formula	space group	case	functional	remark	result	measured
Cd5S3Se2	Cm	-	PBE0	-	theoretical largest eigenvalue gap in the neighborhood of the Fermi level 2.363 eV; theoretical energy separation between the highest filled and lowest empty states 2.363 eV	-
Cu2InAl3(110) surface	Fmm2	film 4.3 angstroms in thickness	PBE	-	E_vac − EF 4.3 eV	-
graphite (carbon)	P63/mmc	neutral hydrogen in an interstitial position (H_{i}), 36-atom simulation cell, with respect to the elemental phases	r²SCAN	doubtful: it includes the strain energy of another functional's geometry	formation energy E_f 1.5 eV	-
WMoSe4	C2/m	sheet, 1L	PBE+D3(BJ)	-	mean distance to the closest neighbouring atom 2.534 Å; vertical distance between the top and bottom atoms 3.363 Å; a 3.286 Å; cell parameter along the b axis 5.692 Å	-
B2 potassium chloride(110) surface	Pm-3m	film 10.9 angstroms in thickness	PBEsol	-	valence band maximum below the vacuum level 5.6 eV	KCl (Fm-3m): ionisation energy = 8.72 eV (photoelectric threshold)
Sn4As3	R-3m	neutral vacant arsenic site (Va_{As}) (site 1 of 2), 28-atom cell, Sn-rich growth conditions	PBEsol	-	formation energy E_f 0.9 eV	-
GaAl2P3	Imm2	germanium substitutional on gallium (Ge_{Ga}), -2% biaxial strain in the (100) plane (cubic {110}), 1 in 5 substituted	PBEsol	-	a 3.785 Å; cell parameter along the b axis 3.937 Å; c 16.04 Å; average distance from the dopant site to its 4 nearest neighbors 2.360 Å; ΔV/V (per-atom volumes) 0.561 %	-
copper niobium selenide	P-42m	tantalum substitutional on niobium (Ta_{Nb}), biaxially strained by -3% in the ordered crystal's own (001) plane, 1 out of 4	HSE06	-	theoretical largest eigenvalue gap in the neighborhood of the Fermi level 1.973 eV; theoretical energy separation between the highest filled and lowest empty states 1.973 eV	Cu3NbSe4 (P-43m): optical gap = 2.17 eV (from a Tauc plot for direct transitions, at an unstated temperature, by diffuse reflectance, on a powder)
In2Ga2P3As	Cmm2	antimony substitutional on arsenic (Sb_{As}), substitution level 1/4	HSE06@PBE	-	theoretical largest eigenvalue gap in the neighborhood of the Fermi level 1.130 eV; theoretical energy separation between the highest filled and lowest empty states 1.130 eV	-
alpha-tungsten(110) surface	-	film 11.2 angstroms in thickness	PBE	-	E_vac − EF 4.8 eV	work function = 5.22 eV (bcc, (110) face)
gamma-yttrium pyrosilicate(010) surface	P21/c	film 5.4 angstroms in thickness	HSE06@PBE	-	CBM depth below vacuum 2.0 eV	-
In4BAs2Sb3	Cm	tin substitutional on indium (Sn_{In}) (next to 4 Sb), substitution level 1/12	PBEsol	-	a 7.484 Å; cell parameter along the b axis 4.318 Å; c 17.98 Å; average distance from the dopant site to its 4 nearest neighbors 2.797 Å; ΔV/V (per-atom volumes) 0.635 %	-
HfSnPt2S8	C2/m	-	MACE-MPA-0 (machine-learned potential)	doubtful: it includes the strain energy of another functional's geometry	HfPtS4–SnPtS4 mixing energy (P2/m endmembers as reference) 10.81 meV per atom	-
WMoS2Te2	Cm	sheet, 2-layer stack	PBE+D3(BJ)	-	cleaving energy 0.8 J/m^2	-
Sc2CN(110) surface	P4/mmm	film 9.2 angstroms in thickness	PBE	-	mean density of states in a window of roughly ±0.2 eV centred on EF 0.509 states/eV per atom	-
B1 aluminum nitride(110) surface	-	film 22.9 angstroms in thickness	PBEsol	-	valence band maximum below the vacuum level 4.6 eV	AlN (P63mc): ionisation energy = 9.5 eV (air-exposed epitaxial film, unchanged after sputter and anneal, synchrotron ARUPS)